First-principles data

PtCu3 (100) [I4/mmm], 3.7 Å film | r2SCAN meta-GGA | calculated energy band gap 0.0 eV; vs measured: bulk PtCu3 (disordered fcc (A1), Fm-3m): band gap = 0 eV (metallic, no gap)
SnSTe [P2_1/m] | r2SCAN meta-GGA | calculated energy band gap 0.0 eV
ordered InP0.6As0.4 (100) [C2], 9.4 Å film | HSE06 hybrid DFT | calculated minimum direct band gap 1.591 eV; vs measured: InP0.6As0.4 (alloy, F-43m): band gap = 0.93 eV (film, 4 K, photoluminescence)
BaAuAl2Ge (100) [I4mm], 11.1 Å film | HSE06 hybrid DFT | calculated energy band gap 0.0 eV
CaAg6Ga4 [P-6m2], Zn_Ga (10-fold site), 25% Zn | r2SCAN meta-GGA | near-Fermi-level density of states (DOS, window half-width ≈ 0.4 eV) 0.333 states/eV per atom
Ga4AlAsSb4 [Imm2], Al_Sb^× (site 1 of 4), 30-atom cell, from the pure elements | r2SCAN meta-GGA | formation enthalpy 2.4 eV
Ba2LaO3 [Immm] | r2SCAN meta-GGA | cell volume per atom 20 A^3/atom
V2Pd3 [I4/mmm] | MACE-MPA-0 (machine-learned potential) | cell volume per atom 15 A^3/atom
Hf2ZrIn3, (010) film, about 13 Å thick ({110} on the underlying tetragonal axes), with Cd for the outermost In | HSE06 hybrid DFT | calculated energy band gap 0.0 eV
SrPdTe (110) [I4_1md], 4.7 Å film | r²SCAN+rVV10 | calculated minimum direct band gap 0.706 eV
ordered Hf0.5Zr2.5Ru2 (110) [P4/mmm], 6.9 Å film | r2SCAN meta-GGA | calculated energy band gap 0.0 eV
V2WSi2 (100) [P4/mbm], 9.7 Å film | DFT (PBEsol) | E_vac − E_F 4.7 eV